DFT results

| crystal | space group | system | theory | result | experiment |
|---|---|---|---|---|---|
| As7 F1 Nd8 O31 Po1 | P1 | - | DFT-r2SCAN | E_form -2.54 eV atom⁻¹ | - |
| intermetallic Mg2NiIn8 | P4/mmm | (113) face, without spin polarization | DFT-r2SCAN | specific surface energy 0.47 J m-2 | - |
| F1 La1 O1 | Pnma | - | DFT-r2SCAN | ρ 6.50 g cm⁻³; E_hull (compound itself excluded from the hull) 36 meV per atom; cohesion energy 6.67 eV atom⁻¹ | F1 La1 O1 (CaF2 type, Fm-3m): density = 6 g/cm³ (X-ray density from lattice constants, X-ray diffraction) |
| brizziite (NaSbO3) | - | - | DFT-r2SCAN | shear modulus μ 42 GPa; Young's modulus of elasticity 108 GPa | - |
| intermetallic YScAl | Pnma | - | DFT-r2SCAN | ρ 3.71 g cm⁻³; E_hull (compound itself excluded from the hull) 17 meV per atom; cohesion energy 4.25 eV atom⁻¹; density of states at the Fermi level 0.88 per eV per atom | - |
| Cu2RuO5 | I4mm | - | r²SCAN+U+rVV10 | compression modulus 41 GPa | - |
| Rh2MnSi | Fm-3m | - | DFT-r2SCAN | ρ 9.12 g cm⁻³; E_hull (compound itself excluded from the hull) -16 meV per atom; cohesion energy 5.44 eV atom⁻¹; density of states at the Fermi level 0.27 per eV per atom | - |
| intermetallic Mg3In4 | R-3 | (3-1-21) face | r²SCAN+rVV10 | specific surface energy 0.64 J m-2 | - |
| Ba16 Bi7 I1 In7 K1 O48 | F-43m | - | r²SCANh | atomic volume 15.2 Å3/atom | - |
| B8 Ba1 Ir1 La3 Ru7 | P-1 | - | DFT-r2SCAN | ρ 8.34 g cm⁻³; E_hull (compound itself excluded from the hull) 25 meV per atom; density of states at the Fermi level 0.37 per eV per atom | - |
| Mg1 O6 Te1 Ti1 | P42nm | ion: Ni2+, site: Mg | NEVPT2 | d–d excitation energy to the ³T_2(F) state of nickel(II) 1.09 eV; Ni²⁺ ³A_2 → ³T_1(F) transition energy 1.85 eV; E(³T_1(P)) of Ni²⁺ 3.45 eV | - |
| RbAu | P63/mmc | - | DFT-HSE06 | atomic volume 56.5 Å3/atom | RbAu (Pm-3m): volume = 34.64 Å³/atom (diffraction) |
| indium aluminum nitride In2AlN3 | Cmc21 | - | DFT-HSE06 | calculated E_gap 2.10 eV | - |
| Ga2 Ge2 O7 | P2/m | - | a search for surface states (r²SCAN) | calculated intrusion of empty surface bands into the bulk gap 0.34 eV; calculated energy by which filled surface states extend into the bandgap 0.18 eV; calculated total in-gap energy width of surface states 0.52 eV | - |
| tantalum cobalt gallium antimonide Ta2Co2GaSb | P-4m2 | - | r²SCAN+rVV10 | ρ 11.50 g cm⁻³; E_hull (compound itself excluded from the hull) 23 meV per atom; cohesion energy 5.74 eV atom⁻¹ | - |
| Mg1 O7 S2 | Cc | without spin polarization | DFT-r2SCAN | calculated E_gap 6.44 eV | - |